Simulation summary

formula	space group	case	theory	remark	result	observed
Hf1 O5 W1	C2/m, #12	uniaxial strain ε = +0.5% along [001]	DFT (PBEsol)	-	volume 14.0 Å³/atom	-
SrPd2O6	P-31m	-	TM	-	density of states within about 0.2 eV of the Fermi level 1.101 states/eV per atom	-
C10H8	P21/c	at 0.5 GPa	r²SCAN+D3(BJ)	-	lattice constant a 7.625 Å; lattice constant b 5.801 Å; lattice constant c 7.839 Å; density 1.342 g/cm³; mean distance to the nearest neighbour 1.119 Å; shortest distance from H to its first shell of neighbours 1.082 Å	C10H8 (P21/c): a = 5.708, b = 9.068, c = 14.421 Å (single crystal, 173 K, single-crystal X-ray diffraction, on the paper's own axes)
Ta4Mo3	C2/m	-	DFT (PBEsol)	-	lowest optical phonon at the zone centre (negative if imaginary) 100.4 cm⁻¹	-
In2 Pd3	P-3m1, #164	-	MACE-MPA-0 (machine-learned potential)	-	lowest optical phonon at the zone centre (negative if imaginary) 59.64 cm⁻¹	-
orthorhombic tridymite (silicon(IV) oxide)	C222_1, #20	[001]–[100] shear strain: +3.6%	HSE06 hybrid DFT	-	calculated band gap 7.38 eV	unstrained SiO2 (phase not stated): band gap = 8.95 eV
Ir1 Mn1	P4/mmm, #123	[110]–[001] shear strain: +3.6%	rVV10	-	density of states within about 0.4 eV of the Fermi level 1.047 states/eV per atom; energy relative to the unstrained cell 10.94 meV/atom; shear stress 7.209 GPa	-
Ge1 Ir2 La1 Si1	I4mm, #107	-	HSE06 hybrid DFT	without LO-TO splitting	highest zone-center phonon frequency 386 cm-1	-
B4 C4 La1	P-6m2, #187	-	AM05	-	density of states within about 0.2 eV of the Fermi level 0.397 states/eV per atom	-
Al1 Ga2 In3 P6	Pm, #6	[010]–[100] shear strain: +6.75%	GW (G₀W₀@PBEsol)	-	calculated smallest direct gap 1.486 eV	-
Sc2GeAt2	R-3m	-3% biaxial strain in the (0001) plane	r²SCAN+rVV10	-	density of states within about 0.2 eV of the Fermi level 0.163 states/eV per atom	-
Al1 Au1 W2	I4/mmm, #139	-	DFT-LDA	-	calculated band gap 0.00 eV	-
K1 P3 Zn4	R-3m, #166	-	PBEsol+D3(BJ)	-	volume 18.6 Å³/atom	volume = 20.19 Å³/atom (200 K, diffraction)
Ga2 Se1 Si1	I-42d, #122	[100]–[001] shear strain: +3%	r2SCAN meta-GGA	-	onset of strong absorption (10 per μm) 2.052 eV; reflectance at 589 nm 40.81 %; refractive index at 589 nm 4.453; extinction coefficient at 589 nm 0.600; refractive index at 193 nm 1.309; extinction coefficient at 193 nm 2.567	-
V3Si5C8	P3m1	-	r2SCAN meta-GGA	-	density 3.713 g/cm³; mean distance to the nearest neighbour 1.900 Å; lattice constant a 3.109 Å; lattice constant c 20.80 Å; mean distance from the V site to its 4 nearest neighbours 1.967 Å	-
Li2MoO4	Fd-3m	-	DFT (PBEsol)	-	lowest optical phonon at the zone centre (negative if imaginary) 123.6 cm⁻¹	-
NaRhS2	R3m	-	HSEsol+SOC	-	volume 17.5 Å³/atom	-
C7H5AtO2	P2_1, #4	-	r²SCAN+D3(BJ)	-	volume 12.0 Å³/atom	-
NbCo2	P63/mmc	-	HISS	-	net magnetic moment 1.54 μB/atom	-
Re3 S3 Se1 Te2	Cm, #8	-	HSE06+D3(BJ)	-	calculated band gap 0.48 eV	-
Cr1 Ir6 Mo1	P4/mmm, #123	uniaxial strain ε = -1.5% along [100]	DFT (PBEsol)	-	lattice constant c 3.840 Å; density 19.57 g/cm³; mean distance to the nearest neighbour 2.652 Å; shortest distance from Mo to its first shell of neighbours 2.660 Å; longest distance from Mo to its first shell of neighbours 2.706 Å; mean transverse strain 0.326 %	-
C1 V2	Pbcn, #60	uniaxial strain ε = -1% along [100]	r2SCAN meta-GGA	-	calculated band gap 0.00 eV	unstrained VC0.5 (alloy, orthorhombic, Pbcn): band gap = 0 eV (a metal, no gap)
Ag3 Se4 Te1	Cmmm, #65	[001] axis strained by +1%, remaining dimensions unchanged	DFT (PBEsol)	-	calculated band gap 0.00 eV	-
As2 Ba1 Ni1 V1	I-4m2, #119	uud spin arrangement	DFT (PBEsol)	-	net magnetic moment 0.07 μB/atom	-
Mo4 Ta5 W1	P4/mmm, #123	-	DFT (PBEsol)	-	lowest optical phonon at the zone centre (negative if imaginary) 44.77 cm⁻¹	-
Al1 As5 Ga6 N2	Cm, #8	uniaxial strain ε = -2.4% along [010]	r2SCAN meta-GGA	-	volume 18.7 Å³/atom	-
Ge1 Ni3 Si1 Ti1	P-6m2, #187	6 GPa	vdW-DF2	-	density of states within about 0.2 eV of the Fermi level 0.752 states/eV per atom	-
C6H4S4	P-1, #2	3 GPa	SCAN	doubtful	mean electron effective mass 2.07 m_e	-
UAs	Fm-3m	-	r²SCAN+SOC	doubtful: it includes the strain energy of another functional's geometry	energy relative to the Pm-3m structure -155.8 meV/atom	-
carbon dioxide	P4_2/mnm, #136	-	CAM-B3LYP	-	calculated band gap 11.37 eV	-
Cd6 F1 N1 Si2	Fm-3m, #225	-	HLE17	-	density of states within about 0.2 eV of the Fermi level 0.355 states/eV per atom	-
Au1 La1 S2	Pc, #7	-	HSE06 hybrid DFT	doubtful	calculated band gap 2.65 eV	-